DFT results

DFT-PBE predicts that PbGeMoO6 (P312) (remark: without LO-TO splitting) has a highest zone-center phonon of 721 cm⁻¹.
revPBE predicts that TaSiGe2 (P-4m2) has a volume of 24 Å³ per atom.
PET-OMat-S (machine-learned potential) predicts that HfNbV2O8 (C2/m) (+2.4% (100) biaxial strain) has a volume of 12 Å³ per atom.
DFT-PBE predicts that Eu2AgCuAs2 (P-6m2) (in the Eu2AgCuP2 lattice) (remark: doubtful) has a density of states within about 0.2 eV of the Fermi level of 0.154 states/eV per atom and a spin polarisation near the Fermi level of 77.73 %.
DFT-PBE predicts that cubic perovskite caesium tin bromide (under 0.5 GPa pressure) has an electron effective mass of 0.12 electron masses.
DFT-HSE06 predicts that ordered AlP0.5Sb0.5 (R3m) (under 4 GPa pressure) has a calculated smallest direct gap of 1.259 eV.
DFT-PBEsol predicts that ordered Hg0.5Zn0.5S (P6_3mc) has a bulk modulus of 67 GPa.
DFT-PBEsol predicts that ordered Ge1.5Si1.5N4 (R3) (-2.4% (0001) biaxial strain) has a lattice constant a of 9.183 Å, a lattice constant c of 5.853 Å, a density of 4.827 g/cm³, a mean distance to the nearest neighbour of 1.752 Å, a shortest distance from N to its first shell of neighbours of 1.724 Å and a longest distance from N to its first shell of neighbours of 1.852 Å.
rSCAN gives Mn2S3 (dimanganese trisulfide) (R-3c) (remark: not the ground state; doubtful) a density of states within about 0.2 eV of the Fermi level of 0.350 states/eV per atom and a spin polarisation near the Fermi level of 100 %.
DFT-PBE predicts that Li3FeN2 (lithium nitridoferrate(III)) (Ibam) (under 12 GPa pressure) has a magnetic moment of 0.1 μB per atom.
DFT-PBEsol predicts that MgTe (magnesium telluride) (P6_3mc) has a lowest optical phonon at the zone centre (negative if imaginary) of 28.44 cm⁻¹.
DFT-r2SCAN gives ordered W0.5Mo0.5O3 (P4/mmm) (remark: doubtful: it includes the strain energy of another functional's geometry) a formation energy of -2.1 eV per atom.
DFT-PBEsol gives Ag5Zn8 (I-43m) (-1.5% uniaxial strain along [111]) (remark: doubtful) a density of states within about 0.4 eV of the Fermi level of 0.194 states/eV per atom and an energy relative to the unstrained cell of 0.850 meV/atom.
DFT-PBEsol predicts that KMgSb (P4/nmm) has a volume of 31 Å³ per atom. When KMgSb (P4/nmm) is measured, the volume is 31.65 Å³/atom (diffraction).
PBE0 predicts that Cu2O (red copper oxide) (Pn-3m) (ε_[110] = +2%, uniaxial) has a calculated band gap of 2.8 eV. Experimentally, unstrained Cu2O (cubic cuprite, Pn-3m) has a band gap of 2.17 eV (4 K, optical spectroscopy).
SevenNet-l3i5 (machine-learned potential) gives Zr3Ge3N8 (C2) a shear modulus (Hill average) of 57.12 GPa, a Young's modulus (Hill average) of 151.4 GPa, a Poisson's ratio (Hill average) of 0.325, a longitudinal speed of sound in a polycrystal of 6.333 km/s, a transverse speed of sound in a polycrystal of 3.226 km/s and an elastic Debye temperature of 457.2 K.
PET-OMAD-S (machine-learned potential) gives Mg3Ag2P2S (P4/mmm) a formation energy of -0.5 eV per atom.
SevenNet-l3i5 (machine-learned potential) gives Ti2GeO6 (C222) a formation energy of -2.5 eV per atom.
MS2 gives Ti3Nb (Pm-3m) (remark: doubtful: it includes the strain energy of another functional's geometry) a formation energy of 0.1 eV per atom.
DFT-PBEsol gives ordered Zr0.5Ti0.5Mo2N3 (P-3m1) (+0.75% (0001) biaxial strain) a density of states within about 0.4 eV of the Fermi level of 0.375 states/eV per atom, an energy relative to the unstrained cell of 2.171 meV/atom and a mean in-plane stress, positive in tension of 4.663 GPa.
PBE+D3(BJ) predicts that PbHg2I6 (R3m) has a hole mass (harmonic mean over directions) of 0.868 m_e.
PBE+U predicts that Na2FeC2O6 (R-3) has a lattice constant a of 5.046 Å and a lattice constant c of 16.69 Å.
DFT-PBEsol gives PdSe2 (palladium diselenide) (P6_3/mmc) a calculated band gap of 0.0 eV. Measurements on PdSe2 (orthorhombic, Pbca) find a band gap of 0.4 eV (polycrystal, thermal gap, p-type).
CHGNet 0.3.0 (machine-learned potential) gives ordered Ba0.5Sr0.5TiO3 (P4/mmm) (ε_[110] = -0.8%, uniaxial) an energy relative to the unstrained cell of 0.549 meV/atom and a uniaxial stress, positive in tension of -1.724 GPa.
vdW-DF-cx predicts that LiPt6Pd (P4/mmm) (uniaxial [001] strain of -3%, laterally clamped) has a density of states within about 0.2 eV of the Fermi level of 1.010 states/eV per atom.
GFN1-xTB (tight binding) gives hexagonal boron nitride (uniaxial [1-100] strain of +3.6%, laterally clamped) an energy relative to the unstrained cell of 29.38 meV/atom and a uniaxial stress, positive in tension of 27.52 GPa.
rSCAN predicts that ordered GaP0.5As0.5 (Pmn2_1) (ε_[010] = +2.4%, uniaxial) has a calculated band gap of 1.4 eV. In experiments on unstrained GaP0.5As0.5 (alloy, F-43m), the band gap is 2.0 eV (300 K).
DFT-PBEsol gives AlVGe2 (R3m) a density of 5.714 g/cm³, a mean distance to the nearest neighbour of 2.701 Å, a lattice constant a of 2.793 Å, a lattice constant c of 28.81 Å and a mean distance from the Al site to its 13 nearest neighbours of 2.869 Å.
DFT-PBE predicts that ordered NiGe0.25Si0.75 (R3) (+3% (0001) biaxial strain) (remark: doubtful) has a density of states within about 0.2 eV of the Fermi level of 0.366 states/eV per atom.
revPBE+D3(BJ) predicts that ordered In0.5Al0.5P0.5Sb0.5 (R3m) (in the InAlAsSb lattice) has a density of states within about 0.2 eV of the Fermi level of 0.437 states/eV per atom.
DFT-PBE gives MgYAuPb (F-43m) (+1% (001) biaxial strain) (remark: without LO-TO splitting) a highest zone-center phonon of 171 cm⁻¹.
PBEsol+D3(BJ) gives a 2D form of ordered GaTe0.25Se0.25S0.5 (biaxial strain ε∥ = +2%) a hole mass (harmonic mean over directions) of 0.202 m_e, an energy relative to the unstrained cell of 6.216 meV/atom and a mean in-plane stress, positive in tension of 1.758 N/m.